DFT results

Formula & Symmetry & System & Method & Remark & Result & observed \\
\hline
trigonal Na₄MgS₆C₆N₆ & P-31c, #163 & - & r²SCAN & - & mean atomic volume 19 Å3/atom & volume = 19.66 Å³/atom (diffraction) \\
tetragonal MgLiSbO₄ & P4₁22, #91 & without spin polarization & r2SCAN+rVV10 & - & mean atomic volume 11 Å3/atom & - \\
monoclinic AlIn₃N₄ & Cm, #8 & - & HSE & - & calculated min. direct gap 1.41 eV & - \\
orthorhombic Mo₂Ti₃Si₃ & Amm2, #38 & - & r²SCAN & the magnetic order is undecided & net magnetic moment μ 0.0 μB/atom & - \\
cubic Ni₇Mn & Fm-3m, #225 & - & r²SCAN & - & theoretical density 8.92 g/cm³; energy above the convex hull of competing phases 17 meV per atom; cohesive energy (E_coh) 4.56 eV per atom; DOS at the Fermi level 0.92 per eV per atom & - \\
orthorhombic silver copper sulfide & Cmcm, #63 & - & r2SCAN+rVV10 & - & mean atomic volume 18 Å3/atom & volume = 18.00 Å³/atom (diffraction) \\
tetragonal Mn₂TbGe₂ & I4/mmm, #139 & (103) surface & r²SCAN & - & surface energy 1.0 J m⁻² & - \\
monoclinic V₃NbO₈ & Cm, #8 & - & HSE & - & net magnetic moment μ 0.0 μB/atom & - \\